Formula, Space group, Case, Functional, Remark, Result, measured
TaAs, I41md, (110) in-plane biaxial strain of -1.5%, PET-OMat-S (machine-learned potential), without LO-TO splitting, highest phonon wavenumber at q = 0 (without LO–TO splitting) 275 cm-1, "unstrained TaAs (non-centrosymmetric body-centred tetragonal, I41md): highest zone-centre phonon = 260.9 cm⁻¹ (single crystal, 300 K, polarized Raman scattering)"
IrRu2VO8, Cmm2, -, revTPSS, -, theoretical energy gap 0.00 eV, -